formula	space group	system	theory	remark	result	observed
trigonal YF3	#165	point defect Vac_F^0 (next to 6 F and 3 Y), fluorine-rich, 24 atoms/cell	optPBE-vdW	-	formation energy 6.3 eV	-
anticotunnite Li2O	-	-	DFT-HSE06	-	calculated band-gap energy 7.5 eV	Li2O (Fm-3m): band gap = 8.0 eV
cubic HfS2	#227	(001) face, thickness t = 12.8 Å	DFT-r2SCAN	-	calculated smallest valence-to-conduction band gap at the same k-point 0.992 eV	-
monoclinic Zr5Ga2C3	#12	point defect Zn_Ga, substitution level 1/6	DFT-r2SCAN	-	lattice parameter a 5.778 angstrom; b-axis length 3.338 angstrom; unit-cell edge length c 16.98 angstrom; ⟨d⟩ from the doped site to its 12 NNs 3.179 angstrom; per-atom volume change ΔV/V_0 0.137 %	-
monoclinic Y6BiSe5	#12	(010) face, thickness t = 6.1 Å	HISS	-	calculated band-gap energy 0.0 eV	-
CmPd3	-	thin film exposing the (111) face, slab thickness of about 7 Å	DFT-HSE06	not the ground state	magnetization M 1.8 Bohr magnetons per atom	-
ZrPdAg	P63/mmc	(10-10) surface, 12.3 Å film	HSE12s	-	density of states within about 0.2 eV of the Fermi energy 0.645 states/eV per atom	-
tetragonal V4Ru4Ni5	#87	(100) face, thickness t = 4.6 Å	DFT-r2SCAN	-	specific surface energy 3.0 J m⁻²	-
orthorhombic RuNi3Si2	#26	-	optB88-vdW	-	density of states within about 0.4 eV of the Fermi energy 0.594 states/eV per atom	-
HfCo2B2	I4/mmm	P substituting for B, 1 in 10	PBEsol+DMFT	-	max. long-lived d moment (PM state) 0.094 μB; max. instantaneous d moment 1.423 μB	-
tetragonal Pb2CdSnTe4	#99	(110) face, thickness t = 12.6 Å	DFT-HSE06	doubtful: it includes the strain energy of another functional's geometry	specific surface energy 0.1 J m⁻²	-
cubic RbNiF3	-	-	DFT-r2SCAN	-	highest spin magnetic moment among all atomic sites 1.726 μB	-